formula; space group; case; theory; remark; result; experiment
GaAl5NAs5; #156; -; GFN1-xTB (tight binding); doubtful: the cell is unstable against strain in DFT; bulk modulus 69 GPa; -
Ga3NAs2; #156; -; hybrid DFT (HSE06); -; DOS within ~0.2 eV of E_F 0.063 states/eV per atom; -
SrCaWMoO8; I-4; -; DFT (r2SCAN); without LO-TO splitting; highest optical phonon frequency at Γ 924 1/cm; -
PbCdSTe; #8; using the PbGeSTe cell parameters; hybrid DFT (HSE06); doubtful: the k-points may have missed a band edge, or a crossing of bands; calculated min. direct gap 0.924 eV; -
WPt2Cu intermetallic; #123; +0.75% equibiaxial strain in (100); DFT (r2SCAN); -; frequency of the lowest Γ-point optical mode (negative values denote imaginary frequencies) 95.70 1/cm; -
nickel palladium silicide NiPdSi4; #123; -; r2SCAN+rVV10; -; volume 14.4 Å³/atom; -
BaTe; Pm-3m; -0.5% biaxial strain in the (001) plane; DD-RSH-CAM; -; calculated band gap 1.52 eV; -
HfZr2Cu intermetallic; #123; (001) in-plane biaxial strain of +1.6%, no out-of-plane cell relaxation; DFT (LDA); -; frequency of the lowest Γ-point optical mode (negative values denote imaginary frequencies) 90.72 1/cm; -
strontium zirconium oxide Sr6ZrO8; #225; +4.5% uniaxial deformation along [111], cell otherwise fixed; hybrid DFT (HSE06); -; calculated min. direct gap 4.959 eV; -
SbPSe; #71; -; hybrid DFT (HSE06); -; calculated band gap 0.00 eV; -
CdZnGaAl2 intermetallic; #107; -; hybrid DFT (HSE06); doubtful: it includes the strain energy of another functional's geometry; ΔH_f 0.08 eV per atom; -
V2WRu; Fm-3m; at 3 GPa; DFT (PBEsol); -; frequency of the lowest Γ-point optical mode (negative values denote imaginary frequencies) 209.2 1/cm; -
CdCuSb; F-43m; -; DFT (PBEsol); -; "electron-phonon mass enhancement parameter λ 0.325; electronic mean free path ℓ at 300 K 12.28 nm"; -
C2BiO3; #12; -1.6% equibiaxial strain in (100); TPSSh; -; calculated band gap 3.21 eV; -
CaCd2ZnS4; R3m; -; hybrid DFT (HSE06); -; "volumetric mass density 3.755 g/cm3; mean distance to the closest neighbouring atom 2.491 Å; lattice parameter a 4.134 Å; c 41.11 Å; average distance from the S site to its 4 nearest neighbors 2.547 Å"; -
Ti2CO; #164; -; PBEsol+DMFT; -; calculated band gap 0.00 eV; -
Ag6S2Se; I4/mmm; -; OFR2; -; volume 19.8 Å³/atom; -
SnB2Se4; #97; -; PET-OMat-S (machine-learned potential); -; ΔH_f -0.18 eV per atom; -
NbNiPt2 intermetallic; #59; -; BLYP; -; DOS within ~0.2 eV of E_F 0.525 states/eV per atom; -
In2Se5S; P1; -; rVV10; -; "G_VRH 10.68 GPa; VRH-averaged elastic modulus E 27.83 GPa; max. Γ phonon freq. (computed cell) 267.8 1/cm; mixing energy relative to InSe3 and InS3 in the P1 structure -6.821 meV per atom; Poisson's ratio ν_H in the Hill approximation 0.303"; -
Au2HfCl2Br4; #12; using the Tl2HfCl2Br4 cell parameters; DD-r2SCANH; -; calculated min. direct gap 3.154 eV; -
zinc hafnium oxide Zn2HfO4; #12; -; mBEEF; -; hole eff. mass (directional harmonic avg.) 1.058 m0; -
niobium tungsten selenide NbWSe4; #10; -; GFN1-xTB (tight binding); -; calculated band gap 0.00 eV; -
Ag2CdGeSe3Te; #8; +1.6% equibiaxial strain in (010); DFT (r2SCAN); -; "energy relative to the unstrained structure 3.281 meV per atom; ⟨σ_∥⟩ (tension positive) 1.185 GPa"; -
cubic NbC; -; -; optB88-vdW; -; volume 11.4 Å³/atom; volume = 11.16 Å³/atom (diffraction)
CaGeO3 perovskite; #62; -0.5% [001] uniaxial strain; DFT (PBEsol); -; calculated band gap 2.36 eV; -
cubic NO2; -; -; rVV10; -; volume 12.8 Å³/atom; volume = 12.94 Å³/atom (100 K, diffraction)
platinum sulfide PtS; #84; -1.5% equibiaxial strain in (001); hybrid DFT (HSE06); -; calculated band gap 1.22 eV; PtS (tetragonal, B17, P42/mmc): band gap = 0.64 eV (polycrystal, thermal gap, p-type)
NiRu2 intermetallic; #164; using the NiCu2 cell parameters; SG4; -; "DOS within ~0.2 eV of E_F 1.242 states/eV per atom; Fermi velocity averaged over the Fermi surface 3.970 10⁵ m/s; ħω_p (directional average) 8.464 eV; unscreened plasma energy in the basal plane 9.041 eV; Drude ħω_p (c-axis component) 7.172 eV; direction-averaged ρλ 3.844 10⁻¹⁶ Ω m²"; -
MgInAlSe4; I-4; -; DFT (PBEsol); -; ε(0) 9.2; -
MgZn4Se3Te2; Cm; +2% biaxial strain in the (001) plane; DFT (PBEsol); doubtful; "mean electronic dielectric constant ε_∞ 7.544; polarization-averaged long-wavelength refractive index 2.747"; -
Hf2RhAu3 intermetallic; #99; -; TM; -; volume 17.4 Å³/atom; -